| crystal | space group | system | method | result | lab value |
|---|---|---|---|---|---|
| KLaTiNbO6 | No. 216 | - | DFT-r2SCAN | density of states N(E) averaged over approximately E_F ± 0.2 eV 0.210 states/eV per atom | - |
| SiO2 | Ima2 | -2% uniaxial strain along [100] | DFT-PBEsol | mean atomic volume 18.2 Å³/atom | unstrained SiO2 (P3221): volume = 12.58 Å³/atom (298 K, diffraction) |
| Sc6GaTe2 | No. 189 | - | DFT (LDA) | density of states N(E) averaged over approximately E_F ± 0.2 eV 1.229 states/eV per atom | - |
| scheelite SrWO4 | No. 88 | +3.6% strain along [001], no Poisson relaxation | mBJ | harmonic mean of the directional hole effective masses 3.175 m0 | - |
| KScCuO3 | No. 44 | - | DFT (LDA) | calculated VBM–CBM gap 0.00 eV | - |
| Ba2ZrSnO6 | No. 225 | - | PET-OMAD-S (machine-learned potential) | mean atomic volume 14.3 Å³/atom | - |
| ScAlN2 | No. 123 | +2% biaxial strain in (110), no Poisson relaxation | DFT-PBEsol | calculated E_g^dir 0.672 eV | - |
| zinc-blende TaC | - | - | RPBE | E_f -0.15 eV atom⁻¹ | TaC (Fm-3m): formation enthalpy = -146.5 kJ/mol (298 K) |